PdFeOTe (P4/nmm, no. 129), -1.5% strain applied along the [110] axis; HSE06 (remark: doubtful: it relaxed to a cell whose proportions differ from the given one's by over 8%); calculated band gap 0.00 eV
Cd5ZnS6 (P3m1, no. 156); GW (G0W0@r2SCAN); calculated band gap 2.18 eV
AlB2 (P6/mmm); HSEsol; calculated band gap 0.00 eV
Li4NBr (R-3m); LDA; calculated band gap 1.63 eV
NbSn2 (I4/mcm, no. 140); HSE06; calculated band gap 0.00 eV; vs expt.: NbSn2 (Fddd): band gap 0 eV (a metal, no gap)
Ga3AlSb2P2 (Cmm2, no. 35); r2SCAN; calculated band gap 0.59 eV
Cs2KRbCa4Sb4 (I4mm); LDA; calculated band gap 1.44 eV
ZrRu3B (Pm-3m, no. 221); HISS+SOC; calculated band gap 0.00 eV
Ti2NbCo6Ga3 (Immm, no. 71); PBEsol+DMFT; calculated band gap 0.00 eV
Y2Co2SiGe (Imma, no. 74); HSE12s; calculated band gap 0.00 eV
RbTaO3 (Cmmm, no. 65), in the KTaO3 lattice; B3LYP; calculated band gap 4.02 eV
Ti2Rh (I4/mmm), +0.5% biaxial strain in the (100) plane; HSE06; calculated band gap 0.00 eV; vs expt.: unstrained Ti2Rh (phase not stated): band gap 0 eV (a metal, no gap)
YTlGeI6 (P312, no. 149); GW (G0W0@HSE06); calculated band gap 4.13 eV
HgBeZn2S4 (R3m, no. 160); LDA; calculated band gap 0.99 eV
AgCu2AuSn2 (I4mm); vdW-DF-cx; calculated band gap 0.00 eV
MgInAlO4 (R3m, no. 160), under uniaxial strain of +2% in the [0001] direction, other dimensions fixed; r2SCAN50; calculated band gap 7.54 eV
4H-ZnS, strained +6.75% in shear between [1-100] and [11-20]; B3PW91; calculated band gap 3.54 eV; vs expt.: unstrained ZnS (4H, P63mc): band gap 3.85 eV
Ba3GeN (Pm-3m, no. 221); HSE06; calculated band gap 0.00 eV
CsRbNa2Ti2O6 (Amm2, no. 38), +3.6% strain applied along the [100] axis; HSE06; calculated band gap 5.19 eV
Rb3SbTe3 (R3m); LDA; calculated band gap 0.78 eV
Ge5Pb3C6 (Cm); HISS; calculated band gap 0.00 eV
YRhC2 (Amm2), +2% uniaxial strain along [010], other dimensions held; PBEsol; calculated band gap 0.00 eV
PbAg2Se2 (P-3m1); r2SCAN; calculated band gap 0.62 eV
BaAgGe (P4/nmm, no. 129); WC; calculated band gap 0.00 eV
Zn2PN3 (Cmc21); HSE06; calculated band gap 4.19 eV; vs expt.: band gap 3.8 eV (powder, 295 K, diffuse reflectance)
VS2 (R3m, no. 160), under uniaxial strain of -3.6% in the [1-100] direction, other dimensions fixed; PBEsol+DMFT; calculated band gap 0.00 eV
Mo3W (Pm-3n, no. 223), in the Ta3W lattice; HSE06; calculated band gap 0.00 eV
AlBN2 (P-4m2), -3% uniaxial strain along [100]; DD-RSH-CAM; calculated band gap 4.50 eV
Ba3ZnN2O (P4/mmm, no. 123); revM06; calculated band gap 2.72 eV
AlB2-type VB2 (P6/mmm), +3% uniaxial strain along [0001]; HSE06; calculated band gap 0.00 eV; vs expt.: unstrained VB2 (P6/mmm): band gap 0 eV (a metal, no gap)
ZrS2 (I4/m); r2SCAN; calculated band gap 1.52 eV; vs expt.: ZrS2 (phase not stated): band gap 1.68 eV (single crystal, 298 K, indirect, E perpendicular to c, optical transmission)
N (P-1), at 2 GPa; GW (G0W0@r2SCAN); calculated band gap 12.28 eV; vs expt.: N2 (Pa-3): optical gap 8.5 eV (film, 6 K, VUV absorption)